With PBE, we obtain for Tl6TaNbO8 (space group Amm2) an average volume per atom of 21.4 A^3/atom.

Calculations on MoSSe (space group P-6m2) (+1% biaxial strain in the (0001) plane) with PET-OMAD-S+D3(BJ) (machine-learned potential) yield an average volume per atom of 17.7 A^3/atom.

With PBE+U, we obtain for FeSnVO6 (space group P4_2nm) an average volume per atom of 11.2 A^3/atom.

With GFN1-xTB (tight binding), we obtain for ordered Si0.5Ge0.5 (space group P6_3/mmc) an average volume per atom of 23.2 A^3/atom.

With LDA+U, we obtain for Ba2TiPbO6 (space group Amm2) an average volume per atom of 13.9 A^3/atom.

Measurements on InAs (F-43m) find a volume of 27.79 Å³/atom (diffraction). Calculations on WZ InAs with LDA yield an average volume per atom of 27.3 A^3/atom.

Calculations on Cd3SeTe2 (space group P3m1) with PBEsol yield an average volume per atom of 32.3 A^3/atom.

Calculations on Li2TaSbO6 (space group R3) with MACE-MPA-0 (machine-learned potential) yield an average volume per atom of 10.8 A^3/atom.

Experimentally, HfSiSe (P4/nmm) has a volume of 18.27 Å³/atom (diffraction). Calculations on HfSiSe (space group P4/nmm) with PBE yield an average volume per atom of 18.2 A^3/atom.

Calculations on Fe2PtNi9 (space group P4/mmm) (+1% uniaxial strain along [100]) with PBE yield an average volume per atom of 11.5 A^3/atom.

With r2SCAN, we obtain for TaNb3V2N6 (space group P3m1) an average volume per atom of 10.1 A^3/atom.

Experimentally, VO2 (P42/mnm) has a volume of 9.77 Å³/atom (diffraction). Calculations on rutile VO2 with CHGNet 0.3.0 (machine-learned potential) (remark: doubtful: it relaxed to a cell whose proportions differ from the given one's by over 8%) yield an average volume per atom of 10.3 A^3/atom.